DFT results

According to CHGNet 0.3.0 (machine-learned potential), fcc Cr has an atomic volume of 12.0 Å³/atom. In the lab, Cr (Fm-3m) shows a volume of 12.46 Å³/atom (diffraction).

According to PBE, L10 GaMn has an atomic volume of 13.5 Å³/atom.

At the PBEsol level, In2GaAlO6 [R3] shows an atomic volume of 10.9 Å³/atom.

According to PBE+D3(BJ), cubic AsAu$_{4}$F [P-43m, #215] has an atomic volume of 24.2 Å³/atom.

According to optB88-vdW, monoclinic Ge$_{3}$Si$_{5}$Ti$_{8}$ [C2/m, #12] has an atomic volume of 15.6 Å³/atom.

According to GFN1-xTB (tight binding), rhombohedral CoNiSi$_{4}$ [R-3m, #166] (-0.75% uniaxial strain along [11-20]) has an atomic volume of 14.2 Å³/atom.

At the PBE level, triclinic Al$_{2}$Ge$_{3}$Li$_{2}$O$_{12}$Si [P1, #1] (+1.6% uniaxial strain along [100]) shows an atomic volume of 10.9 Å³/atom.

According to SevenNet-0 (machine-learned potential), trigonal AlAsBiP [P3m1, #156] has an atomic volume of 27.7 Å³/atom.

According to EAM (force field), Pt has an atomic volume of 15.1 Å³/atom. In the lab, it shows a volume of 15.08 Å³/atom (diffraction).

At the rigid-ion Morse (force field) level, cubic BaZrO3 [Pm-3m] (+0.8% uniaxial strain along [111]) shows an atomic volume of 14.8 Å³/atom. When unstrained BaZrO3 (Pm-3m) is measured, the volume is 14.73 Å³/atom (diffraction).

At the rigid-ion Morse (force field) level, LiNbO3-type O$_{3}$TiZn (+1.5% uniaxial strain along [1-100]) shows an atomic volume of 10.2 Å³/atom.

According to PBE, antifluorite Cu$_{2}$Se has an atomic volume of 16.7 Å³/atom. When Cu2Se (F-43m) is measured, the volume is 16.60 Å³/atom (diffraction).

According to r2SCAN, B1 BrLi has an atomic volume of 20.3 Å³/atom. Experimentally, it has a volume of 20.81 Å³/atom (diffraction).

According to PET-MAD-S 1.6 (machine-learned potential), simple cubic Ge [Pm-3m] has an atomic volume of 19.1 Å³/atom. As measured, Ge (Fd-3m) has a volume of 22.64 Å³/atom (298 K, diffraction).

At the PET-OMAD-S (machine-learned potential) level, Pb2ZrSnO6 [P4mm] (-2.4% uniaxial strain along [001]) shows an atomic volume of 13.9 Å³/atom.

At the PBE level, trigonal Ge$_{2}$MgO$_{4}$Zn [P3m1, #156] shows an atomic volume of 15.6 Å³/atom.

According to MACE-MPA-0 (machine-learned potential), monoclinic HfPtSe$_{2}$Te$_{2}$ [P2/m, #10] has an atomic volume of 27.7 Å³/atom.

At the PBEsol level, chalcopyrite BCuS$_{2}$ (+0.5% biaxial strain in the (001) plane) shows an atomic volume of 13.8 Å³/atom.

According to PBE, tetragonal CdS$_{2}$Zn [P-4m2, #115] has an atomic volume of 23.0 Å³/atom.

At the GFN1-xTB (tight binding) level, orthorhombic AlGa$_{2}$In$_{3}$P$_{6}$ [C222, #21] shows an atomic volume of 23.9 Å³/atom.

According to EAM (force field), tetragonal Au$_{3}$Co$_{3}$Fe$_{2}$ [P4mm, #99] (remark: doubtful: it relaxed to a cell whose proportions differ from the given one's by over 8%) has an atomic volume of 13.3 Å³/atom.

According to GFN1-xTB (tight binding), hexagonal C$_{2}$GeSi [P-6m2, #187] (at 6 GPa) has an atomic volume of 14.8 Å³/atom.

At the PET-OMat-S (machine-learned potential) level, Ge3N4 [P31c] (+1% biaxial strain in the (0001) plane) shows an atomic volume of 13.0 Å³/atom.

At the PW91 level, CuPt-ordered AlAs$_{2}$Ga [R3m, #160] (-1% biaxial strain in the (0001) plane) shows an atomic volume of 23.3 Å³/atom.

At the PET-OMat-S (machine-learned potential) level, CdGeN2 [R3m] (at 12 GPa) shows an atomic volume of 12.8 Å³/atom.

At the GFN1-xTB (tight binding) level, rock-salt TiN [Fm-3m] shows an atomic volume of 9.2 Å³/atom. In the lab, it shows a volume of 9.51 Å³/atom (diffraction).

At the LDA level, tetragonal O$_{4}$TiV [I-4m2, #119] (-0.75% biaxial strain in the (001) plane) shows an atomic volume of 10.6 Å³/atom.

According to rigid-ion Morse (force field), orthorhombic Ge$_{3}$O$_{8}$Sn [Cmmm, #65] (-4.5% uniaxial strain along [001]) has an atomic volume of 9.8 Å³/atom.

According to PET-MAD-S 1.6 (machine-learned potential), monoclinic AlAs$_{6}$Ga$_{6}$Sb [Cm, #8] (at 2 GPa) has an atomic volume of 23.0 Å³/atom.

At the PET-MAD-S 1.6 (machine-learned potential) level, diamond-cubic Si [Fd-3m] (at 8 GPa) shows an atomic volume of 18.7 Å³/atom. Measurements on Si (Fd-3m) at ambient pressure find a volume of 20.02 Å³/atom (300 K, diffraction).

At the PET-OMat-S (machine-learned potential) level, tetragonal ClLaTe [P4/nmm, #129] (-2.4% uniaxial strain along [110]) shows an atomic volume of 28.4 Å³/atom.

According to revPBE, Ga3PAs2 [P3m1] has an atomic volume of 23.7 Å³/atom.